First-principles data

| Formula | Space group | System | Functional | Result | observed |
|---|---|---|---|---|---|
| Cu5Ta3 | P-6m2 | - | SevenNet-0 (machine-learned potential) | formation energy per atom 0.28 eV per atom | - |
| hexagonal WSSe | P-6m2 | -1.6% isotropic strain within the (0001) plane | LDA | computed minimum direct band gap 1.737 eV | WSSe (alloy, P63/mmc): optical gap 1.77 eV (1 layer, micro-photoluminescence peak) |